{"formula": "zinc-blende gallium nitride", "sg": "F-43m, no. 216", "xc": "RPBE+D3", "volume [Å³ per atom]": 12, "experimental value": "GaN (P63mc): volume = 11.52 Å³/atom (diffraction)"}
{"formula": "KNi₂Se₂", "sg": "I4/mmm, no. 139", "case": "biaxially strained by -2% in the (001) plane", "xc": "PET-MAD-S 1.6 (machine-learned potential)", "volume [Å³ per atom]": 20, "experimental value": "unstrained KNi2Se2 (I4/mmm): volume = 20.49 Å³/atom (300 K, diffraction)"}
{"formula": "CoFe", "sg": "Cmmm", "case": "+4.5% uniaxial strain along [100]", "xc": "PBEsol", "volume [Å³ per atom]": 11, "experimental value": "unstrained CoFe (Pm-3m): volume = 11.66 Å³/atom (diffraction)"}
{"formula": "VAsBr", "sg": "P3m1, no. 156", "case": "under uniaxial strain of +2% in the [1-100] direction", "xc": "PBE+D3(BJ)", "volume [Å³ per atom]": 20}